DFT results

Calculations on Ag2CeCs2S4 [C2/m, No. 12] with r2SCAN+rVV10 yield a volume per atom of 27.0 A^3/atom. Calculations on beta-GeN2Sr2 with r2SCAN yield a volume per atom of 18.8 A^3/atom. As measured, GeN2Sr2 (P42/mbc) has a volume of 18.74 Å³/atom (diffraction). Calculations on Cs5PtO2Se [P4/mmm] with r2SCAN+rVV10 yield a volume per atom of 36.1 A^3/atom. With r2SCAN, we obtain for Ni4IrCu3 [P2/c] a volume per atom of 11.4 A^3/atom. Calculations on NiSiTa4 [I422, No. 97] with r2SCAN yield a volume per atom of 15.8 A^3/atom. With r2SCAN+rVV10, we obtain for Ca2Cl7Cs2Tl [I4/mmm, No. 139] a volume per atom of 32.4 A^3/atom. Calculations on PbBi2Po2S2 [R-3m] with r2SCAN+rVV10 yield a volume per atom of 31.0 A^3/atom. Calculations on Co2IrPt2Rh2 [C2/m, No. 12] with r2SCAN yield a volume per atom of 13.7 A^3/atom. Calculations on Cl6KRb2Tl3 [C2/m, No. 12] with r2SCAN+rVV10 yield a volume per atom of 32.9 A^3/atom. Calculations on MnN [Pmmn] with r2SCAN yield a volume per atom of 11.7 A^3/atom. With r2SCAN+U+rVV10, we obtain for Cl8Fe2MgTl [P-1, No. 2] a volume per atom of 24.6 A^3/atom. Calculations on CaLa2Y3Te6 [C2/m] with r2SCAN+rVV10 yield a volume per atom of 30.9 A^3/atom. With r2SCAN, we obtain for As2AuPd8 [C2/m, No. 12] a volume per atom of 16.0 A^3/atom. Calculations on CaGaSi [P63/mmc, No. 194] with r2SCAN yield a volume per atom of 21.5 A^3/atom. Calculations on CrNi2Rh [Pmm2] with r2SCAN yield a volume per atom of 11.9 A^3/atom. Calculations on Ta2CoP [P21/m] with r2SCAN yield a volume per atom of 14.2 A^3/atom.